First-principles data

crystal, symmetry, case, theory, remark, result, experiment
In3GaP3As, Pm, -1.5% biaxial strain in the (001) plane, DFT-LDA, -, energy relative to the unstrained structure 4.928 meV/atom; average in-plane stress (tensile positive) -2.133 GPa, -
MgTiRhAl, "F-43m, cubic", -, r2SCAN meta-GGA, -, hole effective mass (harmonic mean over directions) 0.980 m0, -
WSSe, R3m, +1.5% biaxial strain in the (0001) plane, HSE06+D3(BJ), -, "computed direct gap Eg,dir 2.165 eV; energy relative to the unstrained structure 7.271 meV/atom; average in-plane stress (tensile positive) 4.424 GPa", "WSSe (alloy, P63/mmc): optical gap = 1.77 eV (1 layer, micro-photoluminescence peak)"
ordered Ba₀.₂Sr₀.₈O, "C2/m, monoclinic", -, PET-OMAD-S (machine-learned potential), -, "lowest optical-branch frequency at the BZ center (negative for an imaginary mode) 69.32 cm⁻¹; average κL at 300 K 2.809 W/m-K; mean phonon thermal conductivity κph at 300 K, excluding phonon-isotope scattering 2.812 W/m-K", -
Hf₂PdPt₃Au₂, "C222, orthorhombic", -, r2SCAN meta-GGA, -, density ρ 18.02 g/cc; average distance from each atom to its closest neighbor 2.846 Å; length of lattice vector a 5.747 Å; b-axis length 8.050 Å; length of lattice vector c 5.746 Å; avg. distance from Pd to its 12 NNs 2.863 Å, -
LaGaF₆, "R-3, rhombohedral", -, MGGAC, -, "computed direct gap Eg,dir 8.029 eV", -
ordered AuAlS₀.₅Se₁.₅, "C2, monoclinic", -, DFT (PBEsol), without LO-TO splitting, maximum zone-center phonon frequency (no LO-TO splitting) 379 cm⁻¹, -
GaSb, Pa-3, -, r2SCAN meta-GGA, -, density ρ 5.997 g/cc; average distance from each atom to its closest neighbor 2.630 Å; length of lattice vector a 7.513 Å; average distance from the Sb site to its 4 nearest neighbors 2.689 Å, "GaSb (F-43m): density = 5.6137 g/cm³ (single crystal, 298 K)"
Ga₂AlPN₂, "Imm2, orthorhombic", -, DFT (PBEsol), -, formation enthalpy -0.52 eV/atom, -
BeCd₂O₃, "Imm2, orthorhombic", (001) plane strained biaxially by -1.6%, r2SCAN meta-GGA, without LO-TO splitting, maximum zone-center phonon frequency (no LO-TO splitting) 768 cm⁻¹, -
Cu₂CdSnSSe₃, "Cm, monoclinic", -, DFT (PBEsol), without LO-TO splitting, maximum zone-center phonon frequency (no LO-TO splitting) 305 cm⁻¹, -
wurtzite GaN, -, +4.5% shear deformation between [1-100] and [11-20], DFT-LDA, without LO-TO splitting, maximum zone-center phonon frequency (no LO-TO splitting) 697 cm⁻¹, "unstrained GaN (P63mc): highest zone-centre phonon = 692 cm⁻¹ (300 K, inelastic x-ray scattering)"